## NiYSi (Pnma)
r²SCAN results
ωp: 3.42 eV
rms Fermi velocity ⟨v_F²⟩^(1/2): 3.67 ×10⁵ m/s
resistivity–mean free path product (ρλ): 16.2 ×10⁻¹⁶ Ω m²
ħω_p,min: 2.77 eV
largest principal plasma frequency: 4.35 eV
ρλ product along the best axis: 9.86 ×10⁻¹⁶ Ω m²

## V₂La₂N₃ (C2/m)
HSE06 results
maximum absolute site-projected moment within V spheres: 1.11 Bohr magnetons

## Ba3Sr8Ca3 (C2/m)
r²SCAN results
net magnetization: 0.19 μB/atom

## AlTa₃C (Cmcm)
r²SCAN results
closest Ta–C contact distance: 2.18 angstrom
closest Ta–Al contact distance: 2.71 angstrom

## perovskite PdSrH₃
r²SCAN results
CIE 1976 lightness: 65
CIELAB a*: 53
b* coordinate in CIELAB colour space: 36
chroma (C*ab): 64

## GaAu₄Ba (C2/m)
r²SCAN results
number of electrons in occupied 4p states per Ga atom: 2.5
mean energy of the filled gallium 4p states measured from the Fermi level: -3.66 eV

## La3Ni3Si (C2/m)
r²SCAN results
400–700 nm absorption cross section per volume of a sphere in water in the small-particle limit: 17 μm²/μm³
700–1350 nm absorption cross section per volume of a sphere in water in the small-particle limit: 5.4 μm²/μm³

## Pd₄Hf₂ScSi₄ (Immm)
r²SCAN results
shear modulus μ: 84.9 GPa
modulus of elasticity: 218 GPa
Poisson ratio: 0.28
ρ_calc: 8.83 g cm⁻³
bulk modulus B: 168 GPa
AU: 0.07

## C₁₁H₆As₂Fe₃O₉ (Cmc2₁)
r2SCAN+rVV10 results
main component Vzz of the EFG tensor at As: -8.52 ×10²¹ V/m²
electric field gradient asymmetry η at the arsenic nucleus: 0.89
unsigned quadrupole coupling constant (QCC) of As: 64.1 MHz
maximum arsenic nuclear quadrupole resonance (NQR) frequency: 36.0 MHz

## ZnMnIn2F6 (Fm-3m)
r2SCAN+U shifted to the HSE06 gap results
lowest photon energy with direct absorption coefficient α_dir ≥ 10 μm⁻¹: 4.15 eV
direct optical absorption coefficient α at λ = 589 nm: 0.00 per μm
maximum theoretical PV efficiency for a 0.5-micrometer-thick absorber (direct absorption only): 0.0 %

## Ti₂AmLiO₆ (Pmc2₁)
r²SCAN results
mean Li Bader volume: 3.5 Å^3
mean Am Bader volume: 15.9 Å^3
mean Ti Bader volume: 7.0 Å^3
mean O Bader volume: 13.0 Å^3

## YSc2Ag6 (C2/m)
r²SCAN results
resistivity × MFP, worst axis: 23.6 ×10⁻¹⁶ Ω m²

## UMgTlCl₆ (P3̄1c)
r2SCAN+U shifted to the HSE06 gap results
lowest photon energy with direct absorption coefficient α_dir ≥ 1 μm⁻¹: 3.10 eV
calculated absorption onset energy minus bandgap: 0.01 eV
lowest photon energy with direct absorption coefficient α_dir ≥ 10 μm⁻¹: 3.42 eV
direct optical absorption coefficient α at λ = 589 nm: 0.00 per μm
maximum theoretical PV efficiency for a 0.5-micrometer-thick absorber (direct absorption only): 3.3 %

## NbNaO₃ (Pnma)
r²SCAN results
atomic volume: 11.7 Å^3/atom
experiment: NbNaO3 (Pbcm): volume 11.89 Å³/atom (diffraction)

## AuNa₃K₂O₄ (C2/m)
r²SCAN results
elastic constant C46: 2.6 GPa

## MnYKS₃ (Cmcm)
r2SCAN+rVV10 results
calculated smallest valence-to-conduction band separation at the same k-point: 2.08 eV

## In₅TlSe₇ (P2₁/m)
r2SCAN+rVV10 results
E_form: -0.68 eV per atom

## NbY₂C₂ (C2/c)
r²SCAN results
absorptive part ε2 of the interband dielectric function averaged from 800 to 2500 nm: 23

## MnIn5Br8 (R3m)
HSE06 results
calculated smallest valence-to-conduction band separation at the same k-point: 1.27 eV

## InWZr₂ (P4/mmm)
r²SCAN results
mean net atomic charge of Zr from Bader analysis: 1.20 e
mean net atomic charge of W from Bader analysis: -1.44 e
mean net atomic charge of In from Bader analysis: -0.95 e

## PuThNa₂N₄ (P2/m)
r²SCAN results
E_form: -0.99 eV per atom

## AgMgSr₂ (P4/mmm)
r²SCAN results
λ at the reflectance dip: 660 nm
reflectance at the dip: 41 %

## Sn₂AuPd₃Sb₆ (R3̄)
r²SCAN results
atomic volume: 23.7 Å^3/atom

## cubic Laves phase Ir₂Eu
r²SCAN results
reflectivity at 450 nm: 63 %
reflectivity at 550 nm: 70 %
reflectivity at 633 nm: 69 %
reflectivity at 650 nm: 68 %

## AlFeTeO₆ (P3̄1c)
HSE06 results
calculated smallest valence-to-conduction band separation at the same k-point: 3.47 eV
calculated electronic band gap Eg with SOC included: 3.46 eV

## SnZr₈ (I4/mmm)
r²SCAN results
resistivity × MFP, worst axis: 17.5 ×10⁻¹⁶ Ω m²

## In₂CaF₆ (C2/c)
r²SCAN results
E_above_hull: 30 meV per atom
atomization energy per atom: 4.40 eV per atom
ρ_calc: 4.97 g cm⁻³

## Ga₂Au₈Y (C2/m)
r²SCAN results
E_form: -0.33 eV per atom

## Cu₂Pt₅Pd₂ (C2/m)
r²SCAN results
main component Vzz of the EFG tensor at Pd: -0.80 ×10²¹ V/m²
electric field gradient asymmetry η at the palladium nucleus: 0.85
unsigned quadrupole coupling constant (QCC) of Pd: 12.7 MHz
maximum palladium nuclear quadrupole resonance (NQR) frequency: 3.45 MHz
main component Vzz of the EFG tensor at Cu: 0.87 ×10²¹ V/m²
electric field gradient asymmetry η at the copper nucleus: 0.10

## WFeSr₂O₆ (P1̄)
HSE06 results
calculated energy gap: 2.06 eV

## Sn₃PdNi₂Sc₃ (P6̄2m)
r²SCAN results
unsigned quadrupole coupling constant (QCC) of Ni: 8.82 MHz
maximum nickel nuclear quadrupole resonance (NQR) frequency: 4.41 MHz
main component Vzz of the EFG tensor at Pd: 7.33 ×10²¹ V/m²
electric field gradient asymmetry η at the palladium nucleus: 0.00
unsigned quadrupole coupling constant (QCC) of Pd: 117 MHz
maximum palladium nuclear quadrupole resonance (NQR) frequency: 35.1 MHz

## Mo₂Na₅F₁₃ (C2/m)
r2SCAN+U results
b-axis electron effective mass: 7.3 m₀
electron mass parallel to the c-axis: 9.4 m₀